First-principles data

tetragonal CaGeTe2 (P4/mmm) | r2SCAN+rVV10 | formation energy per atom: -0.92 eV/atom
cubic Mg2Ge3O8 (P4332) | r2SCAN+rVV10 | formation energy per atom: -2.24 eV/atom
tetragonal ordered Mg0.5Hg0.5S (P-4m2) | r2SCAN+rVV10 | formation energy per atom: -0.92 eV/atom
InO (I4/mmm) | DFT (r2SCAN) | formation energy per atom: -1.55 eV/atom
AlZr4N3 (P63/mmc) | DFT (PBEsol) | formation energy per atom: -1.58 eV/atom
tetragonal YAgTe2 (P-421m) | HSEsol | formation energy per atom: -1.12 eV/atom
monoclinic ordered Sc0.25Al0.75N (Cm) | hybrid DFT (HSE06) | formation energy per atom: -1.49 eV/atom
GaS (R3m) | HSE06+D3 | formation energy per atom: -0.77 eV/atom [measured: GaS (P63/mmc): formation enthalpy -196 kJ/mol, or -1.02 eV/atom]
orthorhombic NiAl2O4 (Imma) | r2SCAN+U | formation energy per atom: -2.73 eV/atom [measured: NiAl2O4 (Fd-3m): formation enthalpy -459.25 kcal/mol, or -2.845 eV/atom (298 K)]
B-type Y2O3 | PBE0 | formation energy per atom: -3.69 eV/atom [measured: Y2O3 (Ia-3): formation enthalpy -1900 kJ/mol (298 K)]
tetragonal CaBeSn2P4 (I-4) | B3LYP | formation energy per atom: -0.37 eV/atom
tetragonal CuAl2AsSe2 (I-4m2) | hybrid DFT (HSE06) | formation energy per atom: -0.73 eV/atom
TlDyCl4 (C2/c) | r2SCAN+rVV10 | formation energy per atom: -2.18 eV/atom
Nb2PtTe6 (C2/m) | r2SCAN+rVV10 | formation energy per atom: -0.47 eV/atom
orthorhombic Co7Ge (Cmmm) | DFT (r2SCAN) | formation energy per atom: 0.03 eV/atom
rhombohedral Sc3Te4 (R3m) | vdW-DF-cx | formation energy per atom: -1.21 eV/atom
cubic Sc3SnN (Pm-3m) | DFT (r2SCAN) | formation energy per atom: -1.29 eV/atom
orthorhombic YZrGa3 (Immm) | DFT (r2SCAN) | formation energy per atom: -0.67 eV/atom
cubic Si3N4 | hybrid DFT (HSE06) | formation energy per atom: -1.05 eV/atom [measured: formation enthalpy -776 kJ/mol, or -1.149 eV/atom (powder, oxide melt drop solution calorimetry)]
trigonal BaLa2O2 (P3m1) | DFT (r2SCAN) | formation energy per atom: -2.29 eV/atom
Dy2O2(SO4) (C2/c) | r2SCAN+rVV10 | formation energy per atom: -3.04 eV/atom
cubic Ni4TiGeO8 (F-43m) | r2SCAN+U | formation energy per atom: -1.85 eV/atom
rhombohedral ordered CaTe0.5S0.5 (R3m) | r2SCAN+rVV10 | formation energy per atom: -1.82 eV/atom
Ba5In2Sb6 (Pbam) | DFT (r2SCAN) | formation energy per atom: -1.06 eV/atom